Calculated properties

Formula & Space group & Case & measured & Theory & Remark & Result \\
\hline
triclinic Co$_2$NiIr$_2$Al$_5$ & No. 2 & - & - & DFT (r2SCAN) & - & density of states within about 0.4 eV of the Fermi level 0.398 states/eV per atom \\
cubic gallium antimonide & No. 205 & - & GaSb (F-43m): shear modulus = 34.2 GPa (isotropic average of measured elastic constants); GaSb (cubic, F-43m): Young's modulus = 76 GPa (298 K) & optPBE-vdW & - & density of states within about 0.4 eV of the Fermi level 0.218 states/eV per atom; shear modulus (Hill average) 25.60 GPa; Young's modulus (Hill average) 63.69 GPa; elastic constant C11 73.90 GPa; elastic constant C12 25.23 GPa; elastic constant C44 26.48 GPa \\
hexagonal Sr$_4$PdCuZn$_2$ & No. 174 & - & - & DFT (PBEsol) & doubtful & density of states within about 0.4 eV of the Fermi level 0.714 states/eV per atom; energy relative to the P-6m2 order 0.546 meV/atom \\
monoclinic AgAuCu$_4$ & No. 12 & -1% strain applied along the [010] axis & - & DFT (r2SCAN) & - & density of states within about 0.4 eV of the Fermi level 0.267 states/eV per atom; energy relative to the unstrained cell 0.271 meV/atom; uniaxial stress, positive in tension -0.498 GPa \\